Simulation summary

We ran PBEsol+D3(BJ) on GaN and found that its elastic Debye temperature θ_D is 598.0 K. Experimentally, GaN (P63mc) has a Debye temperature of 592 K (calorimetric, T→0 limit from published cryogenic heat capacities).

We ran PBEsol on LiAg₃ (space group P6₃/mmc) (+3% biaxial (0001) strain at constant perpendicular cell length) and found that its Fermi-level density of states is 0.315 states/eV per atom, its E_strained − E_unstrained is 14.78 meV/atom and its mean biaxial stress (tension positive) is 4.819 GPa.